C6H7IN2S (P-1): calculated and measured properties

Volume. Experiment gives 12.66 Å³/atom (296 K, diffraction). Calculations give 12.05 Å³/atom with r2SCAN+rVV10.